{"compound": "LiMgCl2Br", "space_group": "P21/m", "system": "(010) surface, 9.4 Å film", "method": "r²SCAN", "calculated minimum direct energy gap [eV]": 5.394}
{"compound": "InGa₃N₂As₂", "space_group": "Cm, monoclinic", "system": "(010) surface, film thickness 7.2 Å", "method": "GGA-PBEsol", "calculated minimum direct energy gap [eV]": 0.474}
{"compound": "Ga₂Te₅", "space_group": "I4/m, tetragonal", "system": "(101) surface, film thickness 15.4 Å", "experimental value": "Ga2Te5 (I4/m): smallest direct gap = 1.36 eV (film, optical absorption corrected for scattering)", "method": "HSE", "calculated minimum direct energy gap [eV]": 1.710}
{"compound": "Rb₂CuTaSe₄", "space_group": "Fddd, orthorhombic", "system": "(010) surface, film thickness 10.4 Å", "method": "r²SCAN", "calculated minimum direct energy gap [eV]": 1.562}
{"compound": "Rb₂TeCl₂Br₄", "space_group": "I4/m, tetragonal", "system": "(101) surface, film thickness 6.1 Å", "method": "HSEsol+SOC", "calculated minimum direct energy gap [eV]": 3.065}
{"compound": "Al₃BP₃As", "space_group": "Pmm2, orthorhombic", "system": "(010) surface, film thickness 9.3 Å", "method": "N12-SX", "calculated minimum direct energy gap [eV]": 1.457}
{"compound": "LaBrI₂", "space_group": "P2₁/m, monoclinic", "system": "(001) surface, film thickness 7.5 Å", "method": "HSEsol+SOC", "calculated minimum direct energy gap [eV]": 3.603}
{"compound": "K₂NaScF₆", "space_group": "I4/m, tetragonal", "system": "(100) surface, film thickness 11.9 Å", "method": "HSE12s", "calculated minimum direct energy gap [eV]": 7.281}
{"compound": "MgTe", "space_group": "Pmmn", "system": "(010) surface, 7.0 Å film", "experimental value": "bulk MgTe (F-43m): band gap = 3.5 eV (quoted in the Experimental column of Table 1)", "method": "BLYP", "calculated minimum direct energy gap [eV]": 2.430}
{"compound": "TlF", "system": "(010) film, about 9 Å thick, with Cs for the outermost Tl", "method": "GGA-PBEsol", "calculated minimum direct energy gap [eV]": 3.624}
{"compound": "NaBeP", "space_group": "P4/nmm, tetragonal", "system": "(100) surface, film thickness 9.4 Å", "method": "N12-SX", "calculated minimum direct energy gap [eV]": 1.930}
{"compound": "Ag₂S", "space_group": "P2₁2₁2₁, orthorhombic", "experimental value": "Ag2S (α, acanthite, P21/c): band gap = 0.9 eV (300 K, direct)", "method": "HISS", "calculated minimum direct energy gap [eV]": 0.390}
{"compound": "PbTe", "space_group": "P63/mmc", "system": "(11-20) surface, 11.2 Å film", "experimental value": "bulk PbTe (rocksalt, Fm-3m): smallest direct gap = 0.32 eV (300 K)", "method": "HISS", "calculated minimum direct energy gap [eV]": 0.363}
{"compound": "CuInS₂", "space_group": "Pna2₁, orthorhombic", "system": "(010) surface, film thickness 15.5 Å", "experimental value": "bulk CuInS2 (chalcopyrite, I-42d): band gap = 1.53 eV", "method": "HISS", "calculated minimum direct energy gap [eV]": 2.168}
{"compound": "Rb2NaAs", "space_group": "P63/mmc", "system": "(11-20) surface, 10.8 Å film", "method": "HSE", "calculated minimum direct energy gap [eV]": 0.585}
{"compound": "Pb2STe", "space_group": "C2/m", "system": "(001) surface, 14.3 Å film", "method": "HSE", "calculated minimum direct energy gap [eV]": 0.966}